| Crystal | Symmetry | System | Theory | Volume [Å³/atom] | experiment |
|---|---|---|---|---|---|
| cubic TiAl₃N₄ | P-43m | - | PBE | 11 | - |
| trigonal SiC | P3m1 | - | r2SCAN | 10 | SiC (R3m): volume = 10.33 Å³/atom (diffraction) |
| hcp Mg | P63/mmc | -1% biaxial strain in the (0001) plane | PW91 | 23 | unstrained Mg (P63/mmc): volume = 23.24 Å³/atom (diffraction) |
| tetragonal SrCdO₂ | P4/mmm | - | PET-OMat-S (machine-learned potential) | 16 | - |
| CaCu5-type SrCu₅ | P6/mmm | (0001)-plane biaxial strain: +4.5% | PET-OMat-S (machine-learned potential) | 17 | unstrained SrCu5 (P6/mmm): volume = 16.21 Å³/atom (diffraction) |
| CaCd2ZnO4 | P1 | - | MACE-MPA-0 (machine-learned potential) | 16 | - |
| tetragonal TaNbRu₂ | P4/mmm | - | PET-OMat-S (machine-learned potential) | 16 | - |
| monoclinic PbSi₃C | C2/m | pressure: 8 GPa | LDA | 16 | - |
| PbRu2SnO6 | P4/mmm | at 4 GPa | SevenNet-l3i5 (machine-learned potential) | 12 | - |
| cubic Tl₂LiScF₆ | Fm-3m | pressure: 6 GPa | r2SCAN | 13 | - |
| B2 ScPt | Pm-3m | - | PBE | 18 | volume = 17.48 Å³/atom (diffraction) |
| trigonal TiSSe | P-3m1 | - | PBE+D3(BJ) | 19 | - |